* Sb2Se2S (Pnma, #62): PBE0 calculated VBM–CBM gap 2.06 eV; vs experimental value: Sb2Se2S (alloy, Pnma): band gap = 1.25 eV (nanostructure, optical absorption)